- orthorhombic Sr3Cu4Ge4 [Immm]: r2SCAN bulk modulus 68 GPa
- hexagonal Sc2Co2Ni15 [P63/mmc]: r2SCAN largest atomic moment 1.95 μB, magnetisation 0.58 T, size of the spin polarisation at Fermi level 70 %, lead of parallel spins over the best other order 19 meV per magnetic atom
- CaBe2Ge2-type PrNi2As2: r2SCAN (remark: 4f levels left out) calculated band gap 0.00 eV
- rhombohedral As2Te2Se [R-3m]: Boltzmann equation in r2SCAN+rVV10 mean width of the phonons, as a share of their frequency, in r2SCAN with dispersion forces at 300 K 11.7 %
- monoclinic InZr2Te4 [P2/m]: r2SCAN bulk modulus 26 GPa
- cubic AlZr4Se8 [F-43m], gap: HSE06, wavelength: 248, period: 100, width: 30, height: 150: an index that was given by hand (remark: with an index that was given by hand) wire-grid extinction ratio at 248 nm 32.2 dB, wire-grid transmittance at 248 nm 45 %, film's refractive index n at 248 nm 2.24, film's extinction coefficient k at 248 nm 2.24
- rhombohedral MgIn2Se2S2 [R-3m]: r2SCAN+rVV10 density-of-states mass of the electrons 0.17 mₑ, density-of-states mass of the holes 8.13 mₑ, electrons' least distance to the next band, among the states near their edge 1.03 eV, electron mass in the lightest direction 0.16 mₑ, electron mass in the heaviest direction 0.23 mₑ, distance from the electrons' edge to the other spin's 0.00 eV
- orthorhombic Mg2HgTe3 [Imm2], temperature: 600, bands: hse06, carriers: electrons, doping: 19: AMSET without the carriers' screening of phonons (r2SCAN's bands fitted to HSE06's, with spin-orbit coupling) mobility of electrons at 600 K by AMSET 80 cm²/(V s), mobility of electrons at 600 K by AMSET along the second-best axis 73 cm²/(V s), share of polar phonons in the pure crystal's scattering of electrons at 600 K 97 %, rate at which polar phonons scatter electrons in the pure crystal at 600 K 120.0 per ps, mobility with 10¹⁹ electrons per cm³ at 600 K by AMSET 65 cm²/(V s), conductivity with 10¹⁹ electrons per cm³ at 600 K by AMSET 104 S/cm
- hexagonal BaZn(BO3)F [P-6], (0001) surface plane: r2SCAN (remark: may be polar) surface energy 1.21 J/m²
- cubic ZnTe (zinc telluride) [F-43m]: LAK volume 30.1 Å³ per atom; vs experimental value: volume = 28.22 Å³/atom (diffraction)
- Zn2SeS [P-4m2]: r2SCAN with independent particles and HSE06's gap, at long wavelengths long-wave birefringence by independent particles 0.003, long-wave refractive index by independent particles 2.37
- orthorhombic Sc2HfN3 [Immm]: r2SCAN width of the clear window above the lowest plasmon 0.75 eV, width of the hyperbolic range of photon energy 0.00 eV, chroma C* 70, lightness L* 46, redness a* 70, yellowness b* 3
- orthorhombic Fe4Ni [Fmmm]: r2SCAN shear modulus 55 GPa, Young's modulus 149 GPa
- rhombohedral Fe4Co3 [R-3m]: r2SCAN formation energy -0.11 eV per atom
- trigonal Ca2VO3 [P-3m1]: Boltzmann equation in r2SCAN+U (remark: without scattering by spins) ratio of the best direction's lattice thermal conductivity to the worst's at 300 K by the Boltzmann equation in r2SCAN+U 1.11, lattice thermal conductivity in r2SCAN+U at 300 K in the worst direction 24.2 W/(m K), mean lattice thermal conductivity at 300 K by the Boltzmann equation in r2SCAN+U 25.89 W/(m K)
- double perovskite strontium copper tellurate: r2SCAN+U+rVV10 volume 12.4 Å³ per atom; vs experimental value: volume = 12.49 Å³/atom (diffraction)